- Hf2SrCaO6 (P4/mmm), at 5 gigapascals: DFT-PBEsol cell volume per atom 13.2 Å³/atom
- high-temperature clinoenstatite (MgSiO3) (C2/c), +3% biaxial strain in the (001) plane: DFT (r2SCAN) cell volume per atom 11.2 Å³/atom; vs measured: unstrained MgSiO3 (Pbca): volume = 10.41 Å³/atom (diffraction)
- alpha-AlNaO2 (R-3m), under uniaxial strain of +0.5% in the [1-100] direction: PBE+D3 electron band mass 0.39 m₀
- CuAgCo2 (P2/m): SCAN N(E) within ~0.2 eV of EF 0.483 states/eV per atom, average Fermi velocity 4.998 10⁵ m/s, spin polarization near the Fermi level -49.56 %, largest on-site spin moment 1.926 Bohr magnetons